Computed values

| Formula | Symmetry | System | Functional | Result | measured |
|---|---|---|---|---|---|
| KSn2PCl6 | P4/mmm | - | PBE | formation enthalpy -0.62 eV/atom | - |
| rhombohedral Ti$_2$WHf$_2$C$_5$ | R3m | +1.5% uniaxial strain along [1-100] | PBEsol | atomic volume 11.0 Å3/atom | - |
| hexagonal MoWSe$_4$ | P$\bar{6}$m2 | +3.6% biaxial strain in the (0001) plane, other dimensions held | GFN1-xTB (tight binding) | calculated direct band gap 0.974 eV | unstrained MoWSe4 (alloy, P63/mmc): smallest direct gap = 1.6 eV (80 K, reflectance) |
| rhombohedral Zr$_3$Si$_3$N$_8$ | R3 | - | PBE | atomic volume 12.0 Å3/atom | - |
| orthorhombic SnSiO$_4$ | Cmmm | +1.6% biaxial strain in the (100) plane, other dimensions held | LDA | ε$_s$ 14.6 | - |
| In4GaAlN6 | Cm | -1% uniaxial strain along [001] | HSE06@PBE | calculated direct band gap 1.396 eV | - |
| cubic SnNiRhMn | F$\bar{4}$3m | - | revPBE | net magnetic moment μ 1.08 μ_B/atom | SnNiRhMn (L2_1 Heusler, Fm-3m): saturation moment per atom = 1.01 μB |
| CrI2 | P21 | -3% uniaxial strain along [100], other dimensions held | PBE+D3(BJ) | calculated E$_{gap}$ 0.23 eV | - |